With AM05, we obtain for epsilon-Ti2N in P42/mnm (-3% uniaxial strain along [001]) an average volume per atom of 11.8 Å^3/atom. Experimentally, unstrained Ti2N (P42/mnm) has a volume of 12.37 Å³/atom (diffraction).
With r2SCAN+D3(BJ), we obtain for C6H4N2Se in No. 14 (at 6 GPa) an average volume per atom of 9.5 Å^3/atom. When C6H4N2Se (P21/c) at ambient pressure is measured, the volume is 12.63 Å³/atom (291 K, diffraction).
With DFT-r2SCAN, we obtain for MgCrSi4O10 in No. 130 an average volume per atom of 12.0 Å^3/atom.
Calculations on MgAl2P2 in P63/mmc with PBEsol+D3 yield an average volume per atom of 19.0 Å^3/atom.
With DFT-PBEsol, we obtain for MgPd4Zn2Ga in Cmmm (at 8 GPa) an average volume per atom of 13.6 Å^3/atom.
With DFT-r2SCAN, we obtain for Mg5Be2Se3Te4 in R3m an average volume per atom of 27.3 Å^3/atom.
Calculations on Rh8Li3ZnGe4 in I4/mmm with DFT-r2SCAN yield an average volume per atom of 13.1 Å^3/atom.
Calculations on NbSn2 intermetallic in No. 70 (at 3 GPa) with DFT-PBEsol yield an average volume per atom of 21.3 Å^3/atom. In experiments on NbSn2 (Fddd) at ambient pressure, the volume is 22.12 Å³/atom (diffraction).
Calculations on Sb2Ga2SSe5 in No. 164 (+0.5% uniaxial strain along [11-20]) with r2SCAN+D3(BJ) yield an average volume per atom of 23.7 Å^3/atom.
Calculations on Mo2STe3 in No. 156 (+3% biaxial strain in the (0001) plane) with rev-vdW-DF2 yield an average volume per atom of 24.5 Å^3/atom.
Calculations on the nickel gold tin antimonide Ni3AuSn2Sb in No. 8 (+1% biaxial strain in the (001) plane) with DFT-PBEsol yield an average volume per atom of 17.2 Å^3/atom.
Calculations on BiS2 (bismuth disulfide) in No. 12 with DFT-HSE06 yield an average volume per atom of 25.1 Å^3/atom.
Calculations on the thallium nickel selenide Tl2Ni3Se4 in No. 69 with BEEF-vdW yield an average volume per atom of 24.0 Å^3/atom.
Calculations on the lutetium germanide Lu4Ge3 in No. 220 (at 1.5 GPa) with DFT-r2SCAN yield an average volume per atom of 22.3 Å^3/atom.
Calculations on NbV3Ge8 in Immm with DFT-r2SCAN yield an average volume per atom of 15.0 Å^3/atom.
Calculations on SiSe2 in P-3m1 (+1.5% biaxial strain in the (0001) plane) with MACE-MPA-0+D3(BJ) (machine-learned potential) yield an average volume per atom of 21.1 Å^3/atom. Experimentally, unstrained SiSe2 (Ibam) has a volume of 28.28 Å³/atom (diffraction).